compound & symmetry & system & expt. & method & remark & result \\
\hline
Pb$_{2}$SeTe$_{2}$Zn & No. 119 & - & - & DFT-PBEsol & - & formation energy per atom -0.21 eV per atom \\
MgMn$_{5}$SSe$_{5}$ & No. 8 & same cell size and shape as Ca$_{5}$MgSSe$_{5}$ & - & DFT (r2SCAN) & - & computed bandgap 0.81 eV \\
Ba$_{2}$BiRb$_{2}$Sb & No. 115 & - & - & PBE0 & - & computed bandgap 1.91 eV \\
Ga2NP & P-4m2 & - & - & DFT (LDA) & - & mean atomic volume 14.9 A^3/atom \\
Ag$_{3}$AuPd$_{4}$ & No. 166 & - & - & r2SCAN+rVV10 & - & mean density of states in a window of roughly ±0.4 eV centred on E$_{F}$ 0.524 states/eV per atom \\
AgIn$_{2}$La & No. 160 & - & - & WC & - & mean atomic volume 24.3 A^3/atom \\
Cs2PdF6 & P-3m1 & at 20 GPa & Cs2PdF6 (Fm-3m) at ambient pressure: volume = 20.25 Å³/atom (diffraction) & DFT (LDA) & - & mean atomic volume 12.7 A^3/atom \\
Cu3Au-type GeMn$_{3}$ & - & -2.4% [001] uniaxial strain & unstrained GeMn3 (Pm-3m): ordered moment = 0.87 μB (powder, for Mn, saturation magnetisation per Mn) & DFT-PBEsol & - & mean density of states in a window of roughly ±0.2 eV centred on E$_{F}$ 1.106 states/eV per atom; ⟨v$_{F}$⟩ 1.910 10⁵ m/s; spin polarization around the Fermi energy 60.37 %; highest spin moment of any atom 1.694 Bohr magnetons; total energy per atom referenced to zero strain 1.168 meV per atom; uniaxial stress (+ tensile, − compressive) -1.310 GPa \\
CoMn$_{2}$Sn & No. 216 & (111) in-plane biaxial strain of +2% & unstrained CoMn2Sn (F-43m): saturation moment per atom = 0.745 μB (polycrystal, 5 K, SQUID) & WC & doubtful: the run may have ended in a false, metastable or unconverged electronic or spin state & total magnetic moment per atom 1.96 Bohr magnetons per atom \\
BPSi$_{2}$ & No. 122 & at 4 gigapascals & - & DFT-PBEsol & - & mean atomic volume 14.7 A^3/atom \\
OPb$_{2}$Se & No. 122 & - & - & PBE0 & - & mean atomic volume 29.3 A^3/atom \\
F$_{6}$MgSn & No. 225 & - & - & DFT (LDA) & - & electron effective mass 0.59 m₀ \\
GeRu$_{5}$ & No. 10 & - & - & hybrid DFT (HSE06) & - & computed bandgap 0.00 eV \\
Sr2P2O7 & C2/m & +1.12% shear strain between [001] and [010] & - & MACE-MPA-0 (machine-learned potential) & - & total energy per atom referenced to zero strain 0.201 meV per atom; τ 0.379 GPa \\
ordered Ba$_{0.5}$Sr$_{0.5}$TeO$_{4}$ & No. 148 & - & - & DFT-PBEsol & - & electron effective mass 0.47 m₀ \\
Sr4PtPd & C2/m & - & - & DFT-PBEsol & - & lowest zone-center optical phonon frequency (negative if imaginary) 35.13 cm^-1 \\
CoTa$_{2}$ & No. 140 & - & - & DFT-PBEsol & - & lowest zone-center optical phonon frequency (negative if imaginary) 99.62 cm^-1 \\
Pb4SSe3 & R-3m & - & - & rev-vdW-DF2 & doubtful: it includes the strain energy of another functional's geometry & formation energy per atom -0.59 eV per atom \\
BeCd$_{3}$S$_{2}$Te$_{2}$ & No. 156 & at 6 gigapascals & - & hybrid DFT (HSE06) & - & computed bandgap 0.98 eV \\
Hf$_{2}$Sn & No. 140 & - & - & MACE-MPA-0 (machine-learned potential) & - & elastic constant C$_{44}$ 59.75 GPa; Poisson's ratio (Voigt–Reuss–Hill average) 0.315; longitudinal wave velocity of the polycrystalline aggregate 3.891 km/s; speed of sound (shear waves, polycrystal) 2.022 km/s; θ$_{D}$^el 240.7 K \\
LiO$_{4}$RbW & No. 82 & -1.2% [001] uniaxial strain & - & DFT (LDA) & without LO-TO splitting & highest Γ-point phonon frequency 960 cm^-1 \\
ordered Hf$_{0.75}$Zr$_{0.25}$Se$_{2}$ & No. 164 & at 2 gigapascals & - & rVV10 & doubtful: the gap is so narrow that the bands may be crossed or inverted & computed lowest direct band-gap energy E$_{dir}$ 0.858 eV \\
AsF$_{5}$Fr$_{2}$O & No. 107 & - & - & r2SCAN+D3(BJ) & - & direction-averaged optical dielectric constant 2.169; directionally averaged long-wavelength refractive index 1.473; Δn (n$_{e}$ − n$_{o}$) 0.002 \\
Cu$_{2}$K$_{2}$S$_{4}$Th & No. 12 & (100) in-plane biaxial strain of +1.5% & unstrained Cu2K2S4Th (C2/m): band gap = 2.17 eV (optical measurement) & hybrid DFT (HSE06) & - & computed bandgap 2.09 eV \\